Calculated properties

We ran r²SCAN+U on CsRb₃V₄F₁₂ (P6₃/mmc) and found that its net magnetization is 0.00 Bohr magnetons per atom. We ran DFT-r2SCAN on the (001) face of Ge₁₂Sb (C2/m) and found that its adsorption energy of intact H₂O (r²SCAN) is -0.68 eV. Measurements on Ga2S3 (Cc) find a volume of 21.34 Å³/atom (294 K, diffraction). We ran HSEsol on Ga2S3 (Cmc21) and found that its V/N is 21.5 Å³/atom. We ran a hybrid's calculation of manganese's light (HSE06 ΔSCF on r²SCAN+U's structure, scaled to measurement) on Mg₂AlO₂(BO₃) (Pbam) (ion: Mn2+) and found that its luminescence energy of divalent manganese is 1.5 eV.